At the PBEsol+DMFT at 600 K with a fixed double counting, paramagnetic level, Co6La12Li (space group No. 204) shows a paramagnet's gap by DMFT of 0.0 eV, a mass enhancement by DMFT of 1.14, an electronic heat capacity coefficient γ by DMFT, per formula unit of 66.6 mJ/(mol K²), a largest instantaneous local moment along one axis by DMFT of 1.45 μB and a paramagnet's largest lasting local moment along one axis by DMFT of 0.17 μB.
According to PBEsol+DMFT at 600 K with U = 4.9 eV and J = 0.48 eV, paramagnetic, La2N3Ru (space group No. 71) (u: 4.9, j: 0.48, double counting: following, bands: pbesol, kelvin: 600) has a paramagnet's gap by DMFT of 0.0 eV, a mass enhancement by DMFT of 1.31, an electronic heat capacity coefficient γ by DMFT, per formula unit of 14.3 mJ/(mol K²), a paramagnet's largest lasting local moment along one axis by DMFT of 0.41 μB and a largest instantaneous local moment along one axis by DMFT of 1.62 μB.
According to PBEsol+DMFT at 600 K with a fixed double counting, paramagnetic, FeMn3 (space group No. 71) (double counting: fixed, bands: pbesol, kelvin: 600) has a paramagnet's gap by DMFT of 0.0 eV, a lasting local moment by DMFT of 2.69 μB and a largest instantaneous local moment along one axis by DMFT of 3.14 μB.
According to r2SCAN+DMFT at 600 K with a fixed double counting, paramagnetic, NNb3Zn3 (space group No. 227) has a paramagnet's gap by DMFT of 0.0 eV, a mass enhancement by DMFT of 1.08, an electronic heat capacity coefficient γ by DMFT, per formula unit of 13.2 mJ/(mol K²), a largest instantaneous local moment along one axis by DMFT of 1.70 μB and a paramagnet's largest lasting local moment along one axis by DMFT of 0.11 μB.
At the PBEsol+DMFT at 600 K with a fixed double counting, paramagnetic level, CoGaMnRh (space group No. 216) shows a paramagnet's gap by DMFT of 0.0 eV, a largest instantaneous local moment along one axis by DMFT of 3.82 μB and a lasting local moment by DMFT of 3.67 μB.
According to PBEsol+DMFT at 600 K with a fixed double counting, paramagnetic, CaBe2Ge2-type Ni2P2Th has a paramagnet's gap by DMFT of 0.0 eV, a mass enhancement by DMFT of 1.16, an electronic heat capacity coefficient γ by DMFT, per formula unit of 6.7 mJ/(mol K²), a largest instantaneous local moment along one axis by DMFT of 1.02 μB and a paramagnet's largest lasting local moment along one axis by DMFT of 0.10 μB.
According to PBEsol+DMFT at 600 K with J = 0.38 eV and a fixed double counting, paramagnetic, Heusler Co2GaMn (j: 0.38, double counting: fixed, bands: pbesol, kelvin: 600) has a paramagnet's gap by DMFT of 0.0 eV, a paramagnet's largest lasting local moment along one axis by DMFT of 2.23 μB and a largest instantaneous local moment along one axis by DMFT of 2.68 μB. When Co2GaMn (Fm-3m) is measured, the band gap is 0 eV (a metal, no gap).
At the r2SCAN+DMFT at 600 K with a fixed double counting, paramagnetic level, GeMn2V (space group No. 225) shows a paramagnet's gap by DMFT of 0.0 eV and a largest instantaneous local moment along one axis by DMFT of 2.11 μB.